Simulation summary

| Crystal | Symmetry | experiment | Method | Average volume per atom [Å³/atom] |
|---|---|---|---|---|
| FeB-type manganese monoboride | Pnma | volume 8.58 Å³/atom (diffraction) | SCAN | 8 |